Computed values

formula; symmetry; method; calculated bandgap [eV]; measured
monoclinic ZnY6SiN8; #6; HSE; 2.27; -
calcite-type AlBO3; -; GGA-PBEsol; 5.76; -
Na2TiWO6; R3; HSE03; 3.29; -
trigonal ordered Sn0.125Ge0.875; #156; HSE; 0.00; Sn0.125Ge0.875 (alloy, Fd-3m): band gap = 0.49 eV (film, 4 K, photoluminescence peak)